Simulation summary

DFT (PBEsol) gives cubic AgInLi2 (F-43m, no. 216) a length of lattice vector a of 6.485 Å. In the lab, AgInLi2 (F-43m) shows a = 6.572 Å (diffraction).